Computed values

According to DFT-r2SCAN, Li5Ba (space group P6/mmm) has a V/N of 29.9 Å³/atom.
According to DD-r²SCANH with spin-orbit coupling, LiTl2InF6 (space group Fm-3m) has a minimum direct energy gap less the fundamental gap with the dielectric-dependent hybrid DD-r²SCANH of 0.00 eV.
According to r²SCAN+rVV10, Rb2LiLaI6 (space group I4/m) has a V/N of 42.3 Å³/atom.
At the Boltzmann equation in PET-MAD, on a structure that the potential relaxed and DFT didn't level, Cs2SnO2Te (space group Cmc2_1) (temperature: 300) shows a mean lattice thermal conductivity κ_L at 300 K (BTE, machine learning potential) of 0.62 W/mK, a lattice thermal conductivity (LTC) along the highest-LTC direction, MLFF-based BTE, 300 K of 0.70 W/mK, a lowest directional lattice thermal conductivity at 300 K from the Boltzmann transport equation with a machine-learning interatomic potential of 0.57 W/mK, a κ_L anisotropy (max/min) at 300 K from the phonon BTE with an ML potential of 1.23, an orientation-averaged phonon thermal conductivity at 300 K excluding phonon-isotope scattering (BTE with MLIP force constants) of 0.62 W/mK and an avg. phonon linewidth/frequency (300 K, BTE, ML potential) of 5.5 %.
At the DFT (LDA) level, MgAl2SiP4 (space group I-4) shows a TDDFT absorption depth at 30.4 nm of 287.4 nm, a TDDFT absorption depth at 58.4 nm of 54.5 nm, a reflectance at a wavelength of 30.4 nm from time-dependent density functional theory of 0.14 %, a reflectance at a wavelength of 58.4 nm from time-dependent density functional theory of 4.5 % and an absorption length ratio L_abs(30.4 nm)/L_abs(58.4 nm) of 5.3.
At the DFT-r2SCAN level, Au2BiP2 (space group Cmcm) shows a V/N of 21.1 Å³/atom.
At the at 0 K, r²SCAN+rVV10 level, HgICl (space group Cm) shows a maximum clamped Pockels coefficient r^S of 22.50 pm/V, a maximum clamped electro-optic figure of merit n³r of 183.1 pm/V and a max. n³r^S/ε (ε parallel to the field) of 12.77 pm/V.
According to DFT-r2SCAN, SrPd2In2 (space group I4/mmm) has a ΔH_f of -0.64 eV/atom.
At the DFT-PBEsol level, YSbSe (space group I4/mmm) shows a magnetic moment per atom of 0.00 Bohr magnetons per atom.
At the DFT-r2SCAN level, NaNbO2(OH)2 (space group Pnc2) shows a magnetic moment per atom of 0.00 Bohr magnetons per atom.
As measured, NbSi2 (P6222) has a plasma energy of 2.3 eV (optical). According to PBEsol, from the optical spectrum, C54 NbSi2 (wavelength: 1550, thickness: 10) has a Drude plasma energy ħω_p of 3.88 eV.
At the r²SCAN, for the best-conducting or the mean polarisation level, Li2ZnAl (space group Fm-3m) shows a lowest plasmon energy (best-conducting or mean polarization) of 12.21 eV.
At the rev-vdW-DF2 level, SnI2·2H2O (space group I-4m2) shows a V/N of 20.2 Å³/atom.
At the DFT-r2SCAN level, AgPt(CN)3 (space group Cc) (remark: without LO-TO splitting) shows a maximum zone-center phonon frequency (no LO-TO splitting) of 2283 cm⁻¹.
At the a learned potential, harmonic, on a structure that the potential relaxed and DFT didn't level, two-layer pseudowollastonite (CaSiO3) shows a frequency of the softest zone-centre optic mode with a machine-learning interatomic potential (negative when imaginary) of 89 cm⁻¹, a maximum phonon frequency at Γ from a machine-learned interatomic potential (no NAC) of 1189 cm⁻¹, a lowest vibrational wavenumber among modes that double the unit cell (machine-learned force field, negative when imaginary) of 70 cm⁻¹, a wavenumber of the largest imaginary mode from a machine-learned force field (written as negative, 0 if absent) of 0 cm⁻¹, a MLIP maximum phonon frequency of 1200 cm⁻¹ and a mean phonon frequency ⟨ω⟩ (MLIP) of 459 cm⁻¹.
As measured, ZrSe2 (P-3m1) has a smallest direct gap of 1.61 eV and a density of 5.48 g/cm³ (hexagonal). According to HSE06+D3, ZrSe2 (space group P-3m1) has a computed lowest direct bandgap of 1.55 eV, a volumetric mass density of 5.80 g/cc and an energy relative to the most stable decomposition products of -86 meV/atom.
At the r²SCANh level, KPb2SbTe4 (space group C2/m) shows a magnetic moment per atom of 0.00 Bohr magnetons per atom.
According to r²SCAN, of the electrons alone, at long wavelengths, SrCaIBr3 (space group P21) has a refractive index anisotropy (Δn) of 0.021 and a refr. index of 1.858.
According to DFT-HSE06, NaB2AsO6 (space group P-31c) has a computed band-gap energy of 5.47 eV.
According to DFT-r2SCAN, TiSnOF4 (space group P4) has a V/N of 15.4 Å³/atom.
At the r²SCAN+rVV10 level, Zn7O6Cl2 (space group P-4m2) shows an energy separation between the highest and second-highest valence bands at the VBM k-point of 0.50 eV, a smallest vertical gap to the next band up among states near the conduction band edge of 0.81 eV, a smallest separation ΔE_min to the next band for near-edge hole states of 0.00 eV and an average in-plane electron effective mass of 0.28 m_e.
At the DFT-r2SCAN level, SrAs2O6 (space group P-31m) shows a ΔH_f of -1.93 eV/atom.
According to DFT-r2SCAN, ScN6 (space group P6_3/m) has a ratio of the two largest principal plasma energies (smaller/larger) of 0.60.
According to r²SCAN, from the Fermi surface, Y2Pt2Ge3As (space group Immm) has a mean plasma energy ħω_p of 2.94 eV.
According to DFT-HSE06, Tl2BiF5 (space group Amm2) has a computed lowest direct bandgap of 3.84 eV.
According to the Bethe-Salpeter equation (on r²SCAN's bands, from G0W0's gap), KVO2F2 (space group P2_1/m) has a computed first bright exciton energy (based on the G0W0 gap) of 2.49 eV.
Measurements on NiS (R3m) find a density of 5.41 g/cm³ (millerite) and a cohesive energy of 4.12 eV per atom (millerite). According to DFT-r2SCAN, millerite (NiS) (space group R3m) has a volumetric mass density of 5.43 g/cc, a cohesive energy of the solid of 4.26 eV/atom and a DOS(E_F) of 0.377 per eV per atom.
At the r²SCAN+D4, averaged at 300 K level, Bi2Cd2S3I4 (space group P-3m1) shows a direction-averaged hole mass of 2.06 m_e.
At the r²SCAN+rVV10 level, HgAsS3 (space group P-1) shows a V/N of 23.5 Å³/atom.
At the crystal optics for second-harmonic generation (r²SCAN's bands, shifted to HSE06's gap) level, RbK2(TeO3)F (space group Cm) (wavelength: 1064) shows a birefringence (λ = 1064 nm) of 0.042 and a min. phase-matched λ_2ω of 370 nm.
At the GW (G₀W₀@r²SCAN) level, CsNa2BAs2 (space group I4/mmm) (start: r²SCAN) shows a computed band-gap energy of 3.14 eV.
According to DFT (LDA), RbBiTi2O6 (space group Imm2) has a ΔH_f of -2.71 eV/atom.